Crystal	Space group	System	Method	Remark	Result	measured
zirconium tin selenide ZrSnSe4	P-3m1, No. 164	(0001) plane strained biaxially by +1.2%	PBE+D3(BJ)	doubtful: the gap is so narrow that the bands may be inverted	electron effective mass m* 0.47 m_e	-
C2GePb3	P3m1, No. 156	-	LDA	-	average volume per atom 21 A^3/atom	-
intermetallic LiIn	Pm-3m, No. 221	-	PBEsol	-	average volume per atom 19 A^3/atom	LiIn (Fd-3m): volume 19.53 Å³/atom (diffraction)
B2N7Sc5	C2/m, No. 12	-	MACE-MPA-0 (machine-learned potential)	without LO-TO splitting	top zone-centre optical mode 1105 cm⁻¹	-
ruthenium palladium nickel germanide RuPdNi2Ge4	Pm, No. 6	-	MACE-MPA-0 (machine-learned potential)	without LO-TO splitting	top zone-centre optical mode 254 cm⁻¹	-
CHfSiW	R3m, No. 160	(0001) plane strained biaxially by -1%	PET-OMAD-S (machine-learned potential)	-	average volume per atom 14 A^3/atom	-
bismuth manganite (BiMnO3)	Pnma, No. 62	-	PBE+U	-	net magnetic moment μ 0.8 μB/atom	BiMnO3 (perovskite): saturation moment per atom 0.72 μB
cobalt indium antimonide Co2InSb	P21, No. 4	pressurized to 4 GPa	PBEsol	-	calculated Eg 0.0 eV	-
copper indium bromide CuInBr4	R-3m, No. 166	-	PBE	-	calculated Eg 0.6 eV	-
C2SiTa	P3m1, No. 156	ordering with P3m1 symmetry, 38% of pairs unlike	PET-OMAD-S (machine-learned potential)	-	B0 203 GPa	-
BiGa2SbTe6	-	ultrathin sheet, both in-plane lattice constants changed by +3%	GLLB-SC	-	electron effective mass m* 0.23 m_e	-
copper iron selenide CuFe5Se6	P-3m1, No. 164	[11-20] axis strained uniaxially by -2%	PBEsol	-	average volume per atom 15 A^3/atom	-
Hg3STe2	P3m1, No. 156	-	PBEsol	-	formation energy -0.2 eV/atom	-
calcium iron nickel oxide Ca2FeNiO6	P4/mmm, No. 123	-	PBE	doubtful: it includes the strain energy of another functional's geometry	formation energy -1.7 eV/atom	-
In3P2As	C222	+1% uniaxial strain along [010]	PBE	doubtful: the gap is so narrow that the bands may be crossed or inverted	calculated Eg 0.0 eV	-
orthorhombic dinickel germanide	-	(001) plane strained biaxially by -2.25%	PET-MAD-S 1.6 (machine-learned potential)	-	strain-induced change in total energy 7.641 meV per atom; avg. in-plane stress (+ = tension) -4.896 GPa	-
scandium indium nitride Sc5InN6	C2/m, No. 12	(100) plane strained biaxially by -1%	PBEsol	-	d_max from Sc to its first coordination shell 2.250 Å; out-of-plane strain ε⊥ for the (100) orientation 0.562 %	-
As2B5InSb4	P3m1, No. 156	-	r²SCAN	-	average volume per atom 19 A^3/atom	-
GaSb	Fm-3m	-	PET-OMat-S (machine-learned potential)	-	average volume per atom 24 A^3/atom	-
ordered LiCl0.25I0.75	Cm, No. 8	pressurized to 0.5 GPa	PBE	-	average volume per atom 29 A^3/atom	-
ordered Hf0.5Ti0.5O2	Cm, No. 8	-	PBE	-	calculated Eg 3.1 eV	Hf0.5Ti0.5O2 (orthorhombic, Pbcn): optical gap 3.42 eV (film, annealed, indirect allowed transition, XPS Hf:Ti 0.38:0.62, optical absorption)
CN2Nb6	P-3m1, No. 164	(0001) plane strained biaxially by -3%	rSCAN	doubtful: the average over energy may be far from the value at the Fermi level itself, and can even change the other way	DOS within ~0.2 eV of EF 0.433 states/eV per atom	-
Ag2CO3	P63/mmc	-	PBE	-	average volume per atom 14 A^3/atom	Ag2CO3 (P21/m): volume 12.57 Å³/atom (diffraction)
Ge3S2Se	P-3m1, No. 164	-	PBE	doubtful: it includes the strain energy of another functional's geometry	formation energy -0.2 eV/atom	-